Calculated properties

Within GGA-PBEsol, FrSnAs [P6_3mc] (remark: without LO-TO splitting) is found to have a highest zone-center phonon frequency of 201 cm-1.

Within DFT-LDA, a sheet of boron monoselenide [R-3m] (4-layer slab) is found to have an ionization energy of 5.15 eV.

The (11-20) face of MgCdZn2Te4 [P3m1] (11.0-Å-thick slab) was studied in r²SCAN+rVV10, where its surface energy equals 0.36 J/m2.

Mn2PtNi3 [P2/m] was studied in GGA-PBEsol (remark: doubtful: it relaxed to a cell whose proportions differ from the given one's by over 8%), where its volume equals 12.0 Å³/atom.

Hf2ZnC [Cmcm] was studied in PET-MAD-S 1.6 (machine-learned potential), where its lowest optical phonon at the zone centre (negative if imaginary) equals 78.95 cm⁻¹.

A Pb dopant on a Sr site (PbSr) in tetragonal strontium titanium trioxide (1/8 substitution) was studied in SCAN0, where its calculated widest gap near the Fermi level equals 4.449 eV and its calculated gap between filled and empty levels equals 4.449 eV. When undoped SrTiO3 (I4/mcm) is measured, the band gap is 3.2 eV (single crystal, 4.2 K, spectroscopic ellipsometry).

Within r²SCAN, neutral O in an interstitial position (O_i) in TaW3MoN5 [P3m1] (40-atom cell, chemical potentials of the pure elements) is found to have a formation energy of 3.78 eV.

Within mTASK, Mn3Ir2Pt10Ga [Pmm2] (far configuration) is found to have a density of states within about 0.4 eV of the Fermi level of 0.631 states/eV per atom, a spin polarisation near the Fermi level of 12.53 %, a net spin moment of the cell of 13.19 μB and a largest spin moment on one atom of 4.318 μB.

Sb2SSe2 [C2/m] was studied in r²SCAN+D3(BJ) (remark: doubtful: the gap is so narrow that the bands may be crossed or inverted), where its calculated band gap equals 0.13 eV. In the lab, Sb2SSe2 (alloy, Pnma) shows a band gap of 1.25 eV (nanostructure, optical absorption).

Within PET-OMat-S (machine-learned potential), neutral H in an interstitial position (H_i) in Ca2AuO2Br [R-3m] (24-atom cell, chemical potentials of the pure elements) is found to have a formation energy of 1.12 eV.

Within SevenNet-0 (machine-learned potential), a neutral Ni-on-Al antisite (NiAl) in a sheet of Ni5AlSe2 (32-atom cell, chemical potentials of the pure elements) is found to have a formation energy of 2.46 eV.

Within TM, a Si dopant on a Ge site (SiGe) in Ti2GeN [R-3m] (1/7 substitution) is found to have a density of states within about 0.4 eV of the Fermi level of 0.668 states/eV per atom.

L12 Fe3Ga [Pm-3m] was studied in GGA-PBEsol, where its volume equals 11.7 Å³/atom. Measurements on Fe3Ga (Pm-3m) find a volume of 12.45 Å³/atom (diffraction).

A Ru dopant on a Bi site (RuBi) in SrBi2O6 [P-31m] (with 12.5% ruthenium) was studied in GGA-PBEsol (remark: doubtful), where its calculated widest gap near the Fermi level equals 0.604 eV. Experimentally, undoped SrBi2O6 (P-31m) has an optical gap of 2.0 eV (diffuse reflectance).

Within r²SCAN, a (11-20) film of Pt7Ni2 (around 7 Å thick, {211} surface in the parent cubic setting, substitutional Ir on the outermost Pt sites) (remark: doubtful) is found to have a work function of 5.34 eV.

HfTi5V2N4 [Pm] was studied in PET-MAD-S 1.6 (machine-learned potential), where its formation energy equals -1.36 eV/atom.

Within r²SCAN, an As dopant on a Ge site (AsGe) (site 4 of 6) in ordered Ge0.75Si0.25 [P2_1/m] (1/24 substitution) is found to have a substitution energy of 0.52 eV.

Within HSE, the (100) face of ScTa2Ru [Immm] (9.5-Å-thick slab) (remark: doubtful: it includes the strain energy of another functional's geometry) is found to have a surface energy of 2.66 J/m2.

The (001) surface of SnNb2O6 [C2/c] (5.6 Å film) was studied in r²SCAN (remark: doubtful: the cells may differ in a second way, such as a distortion that only some of them made, so their differences needn't come from the stated change), where its surface energy equals 0.48 J/m2.

Within r²SCAN, an Au dopant on a Hg site (AuHg) (site 1 of 2) in Hg2GeSiAs4 [I-4] (1/8 substitution) is found to have a substitution energy of 0.38 eV.

Within DFT-LDA, a neutral Cl vacancy in a sheet of AsSeCl (36-atom cell, from the pure elements) (remark: doubtful: it includes the strain energy of another functional's geometry) is found to have a formation energy of 2.28 eV.

K2MgZrSe2S2 [P2/m] was studied in HSE, where its calculated band gap equals 1.83 eV.

Within GFN1-xTB (tight binding), Mo6BiSe8 [R-3] is found to have a density of states within about 0.4 eV of the Fermi level of 0.905 states/eV per atom.

Within MACE-MPA-0 (machine-learned potential), Ni2AgAl3 [P4/mmm] is found to have a shear modulus (Hill average) of 48.41 GPa, a Young's modulus (Hill average) of 128.7 GPa, an elastic constant C11 of 185.5 GPa, an elastic constant C12 of 101.6 GPa, an elastic constant C13 of 101.5 GPa and an elastic constant C33 of 154.3 GPa.